Simulation summary

At the hybrid DFT (HSE06) level, W<sub>2</sub>IrRu [#139] (remark: without LO-TO splitting) shows a highest phonon wavenumber at q = 0 (without LO–TO splitting) of 221 cm⁻¹.
According to DFT (r2SCAN), HfMnFeP2 [F222] has an a of 5.335 Å, a unit cell dimension b of 5.339 Å, a cell length c of 8.899 Å, a crystallographic density D<sub>x</sub> of 9.205 g cm⁻³, an average nearest-neighbor distance of 2.320 Å and a mean nearest-neighbour (NN) distance of hafnium for a coordination number of 16 of 2.910 Å.
At the PBE0-1/3 level, indium oxide [#60] (biaxially strained by -3% in the (010) plane) shows a calculated bandgap of 4.26 eV. Experimentally, unstrained In2O3 (bixbyite, Ia-3) has a band gap of 2.7 eV (indirect, from optical absorption, approximate).
According to M06, akimotoite (magnesium metasilicate) (ε_[1-100] = -0.75%, uniaxial) has a calculated bandgap of 9.25 eV. Measurements on unstrained MgSiO3 (enstatite, Pbca) find a band gap of 8.8 eV (300 K, normal-incidence specular reflectance).
According to DFT (r2SCAN), sodium hexafluorozirconate [#162] has an a of 5.459 Å, a cell length c of 4.815 Å, a crystallographic density D<sub>x</sub> of 3.357 g cm⁻³, an average nearest-neighbor distance of 2.079 Å and a mean nearest-neighbour (NN) distance of sodium for a coordination number of 6 of 2.277 Å.
At the rev-vdW-DF2 level, ditungsten nitride [#58] (cell parameters taken from Nb<sub>2</sub>N) shows a calculated bandgap of 0.00 eV.
According to DFT (PBEsol), SrSnF<sub>6</sub> [#148] has a bulk modulus B<sub>0</sub> of 44 GPa.
At the DFT (PBEsol) level, Cu<sub>2</sub>SiO<sub>4</sub> [#122] (biaxially strained by +1.6% in the (001) plane) shows an electronic density of states near the Fermi level (within about 0.4 eV) of 0.899 states/eV per atom, a spin polarization near the Fermi level of -20.53 % and a maximum spin magnetic moment on a single atom of 0.273 Bohr magnetons.
At the HSEsol+SOC level, CaHOBr [P63mc] shows a calculated bandgap of 5.53 eV.
According to DFT (PBEsol), Ni<sub>5</sub>Ge [#65] (cell parameters taken from Ni<sub>5</sub>Si) has an electronic density of states near the Fermi level (within about 0.2 eV) of 1.297 states/eV per atom, a spin polarization near the Fermi level of -5.73 % and a maximum spin magnetic moment on a single atom of 0.039 Bohr magnetons.
According to WC, Ca<sub>3</sub>CuAl<sub>3</sub>Si<sub>2</sub> [#189] (remark: doubtful: it includes the strain energy of another functional's geometry) has an E<sub>f</sub> of -0.44 eV/atom.
According to rev-vdW-DF2, WMoRu<sub>2</sub> [#47] has an atomic volume of 14.6 Å^3/atom.
According to DFT (PBEsol), Cu<sub>2</sub>SnGeP<sub>4</sub> [#82] has a calculated bandgap of 0.00 eV.
At the hybrid DFT (HSE06) level, LaMnAsO6 [P312] shows an E<sub>f</sub> of -2.19 eV/atom.
According to hybrid DFT (HSE06), HgPbS<sub>2</sub> [#115] (P = 1 GPa) has an atomic volume of 30.0 Å^3/atom.
According to DFT (r2SCAN), SrNiSn<sub>3</sub> [#42] has an atomic volume of 24.5 Å^3/atom. When SrNiSn3 (I4mm) is measured, the volume is 24.44 Å³/atom (diffraction).
According to mBEEF, Ta<sub>3</sub>Nb<sub>4</sub> [#139] (biaxially strained by -0.75% in the (110) plane) has an electronic density of states near the Fermi level (within about 0.2 eV) of 1.490 states/eV per atom.
At the DFT (r2SCAN) level, Ta<sub>2</sub>NbPt [#225] shows an intrinsic resistivity at 300 K of 43.5 μΩ cm.
According to hybrid DFT (HSE06), NbTi<sub>5</sub>C<sub>6</sub> [#164] (remark: without LO-TO splitting) has a highest phonon wavenumber at q = 0 (without LO–TO splitting) of 758 cm⁻¹.
At the TM level, zirconium germanate [#12] (cell parameters taken from TiGeO<sub>4</sub>) shows a calculated E<sub>g</sub>^dir of 4.186 eV.
At the HSE06+D3 level, CdI2-type nickel dioxide shows a calculated E<sub>g</sub>^dir of 2.841 eV.
According to DFT (PBEsol), SrMgTi<sub>2</sub>N<sub>4</sub> [#99] has an E<sub>f</sub> of -1.31 eV/atom.
According to AM05, Zr4GaZnC2 [P-6m2] has an E<sub>f</sub> of -0.66 eV/atom.
According to DFT (PBEsol), HgCd<sub>5</sub>S<sub>2</sub>Te<sub>4</sub> [#156] has a c<sub>44</sub> of 11.61 GPa, a Hill-averaged Poisson ratio of 0.363, a polycrystalline longitudinal sound velocity of 3.251 km/s, a transverse acoustic velocity v<sub>T</sub> in polycrystalline form of 1.508 km/s and a Debye temperature (elastic) of 161.1 K.
At the TPSS level, Hf2GeN4 [P-3m1] shows an E<sub>f</sub> of -0.75 eV/atom.
According to DFT (r2SCAN), calcium diazenide [#139] has a phonon-limited basal-plane resistivity at 300 K of 19.74 μΩ cm, an e-ph resistivity at 300 K (I ∥ c) of 10.86 μΩ cm, an electron-phonon coupling strength λ of 0.431 and a 300 K electron mean free path of 7.500 nm.
According to DFT (PBEsol), Zr2Pt2GeSi [R3m] has a total (electronic + ionic) dielectric constant of 20.5.
At the DFT (r2SCAN) level, Pt2PdB [Imma] shows an electronic density of states near the Fermi level (within about 0.4 eV) of 0.487 states/eV per atom.
At the PET-OMat-S (machine-learned potential) level, SnGe<sub>5</sub>C<sub>2</sub> [#35] (remark: without LO-TO splitting) shows a highest phonon wavenumber at q = 0 (without LO–TO splitting) of 510 cm⁻¹.
According to DFT (PBEsol), NaRa<sub>2</sub>O<sub>6</sub>Br [#225] (biaxially strained by -0.5% in the (001) plane) (remark: without LO-TO splitting) has a highest phonon wavenumber at q = 0 (without LO–TO splitting) of 629 cm⁻¹.
According to r²SCAN-L, Cs<sub>2</sub>NaTa<sub>3</sub>O<sub>9</sub> [#164] (remark: doubtful) has a directionally averaged hole effective mass (harmonic mean) of 1.559 m0.
According to PET-OMAD-S (machine-learned potential), Ta<sub>3</sub>W<sub>4</sub>Nb [#25] has a bulk modulus B<sub>0</sub> of 235 GPa.